Computed values

compound & symmetry & experimental value & functional & remark & formation energy [eV/atom] \\
\hline
ZrBaAs$_2$O$_8$ & C2/m, no. 12 & - & r²SCAN & - & -2.40 \\
ScLuSi$_2$O$_7$ & C2, no. 5 & - & vdW-DF-C09 & doubtful: it includes the strain energy of another functional's geometry & -3.34 \\
Mo4Al & I4/m & - & PBEsol & - & -0.11 \\
ordered In$_{0.5}$Al$_{0.5}$P$_{0.25}$As$_{0.75}$ & P3m1, no. 156 & - & SOGGA & - & -0.24 \\
BaAu2Sb2 & P21/m & - & PBEsol & - & -0.64 \\
KH$_2$I & Pmmn, no. 59 & - & r²SCAN & - & -0.88 \\
ordered Mg$_{0.875}$Hg$_{0.125}$O & Cmmm, no. 65 & - & r²SCAN & - & -2.59 \\
Cd5S2Te3 & I-4m2 & - & PET-OMAD-S (machine-learned potential) & - & -0.45 \\
CuRh$_2$Ba & R-3m, no. 166 & - & MS-PBEl & - & -0.06 \\
Lu3As2Bi & P-3m1 & - & MACE-MPA-0 (machine-learned potential) & - & -1.22 \\
ZnSrGeS$_4$ & I-4, no. 82 & - & PET-OMat-S+D3(BJ) (machine-learned potential) & - & -1.12 \\
Hf$_2$Pb$_3$O$_7$ & I4/mmm, no. 139 & - & WC & - & -2.40 \\
CdKSbI$_5$Br & P1, no. 1 & - & optB88-vdW & - & -1.07 \\
GePtO4 & I41md & - & PBEsol & - & -1.16 \\
Nb$_2$W$_2$Ta & I4/mmm, no. 139 & - & HSE06 & doubtful: it includes the strain energy of another functional's geometry & -0.05 \\
In$_3$Ca$_3$S$_3$ICl$_2$ & Cm, no. 8 & - & LDA & - & -1.67 \\
CaBaPCl & R3m, no. 160 & - & AM05 & - & -1.78 \\
NiHf & P4/nmm, no. 129 & NiHf (Cmcm): formation enthalpy = -96.6 kJ/mol, or -0.5006 eV/atom (298 K, direct synthesis calorimetry) & LDA & doubtful: it includes the strain energy of another functional's geometry & -0.29 \\
ordered Zr$_{1.5}$Ti$_{0.5}$ZnN & Pm, no. 6 & - & r²SCAN+rVV10 & - & -1.13 \\
Al$_3$MgSr & I-4m2, no. 119 & - & HSE06 & - & -0.22 \\
Ni$_4$ScSb & F-43m, no. 216 & - & LDA & - & -0.42 \\
ordered GaAlTe$_{1.5}$Se$_{1.5}$ & Cm, no. 8 & - & vdW-DF-C09 & - & -0.54 \\
Al$_5$CuW$_2$ & P4/mmm, no. 123 & - & LDA & - & -0.16 \\
InMg$_5$ & P-62m, no. 189 & - & OFR2 & - & -0.05 \\
In2Al2NAs3 & Cm & - & HSE06 & - & -0.30 \\
MgMnP & P4/nmm & - & r²SCAN & - & -0.57 \\
MoNb$_3$S$_8$ & R3m, no. 160 & - & rev-vdW-DF2 & doubtful: it includes the strain energy of another functional's geometry & -1.18 \\
AlZn$_2$ & C2/m, no. 12 & - & N12 & - & 0.03 \\
SrZn2GaGe & I4mm & - & LDA & - & -0.44 \\
ordered AuPSe$_{1.5}$S$_{0.5}$ & P1, no. 1 & - & r²SCAN & doubtful: it includes the strain energy of another functional's geometry & -0.09 \\
In$_2$BNP$_2$ & Cm, no. 8 & - & LDA & - & -0.23 \\
ordered Hf$_{0.5}$Ti$_{0.5}$Si$_2$C$_3$ & Cm, no. 8 & - & HSE06 & - & -0.15 \\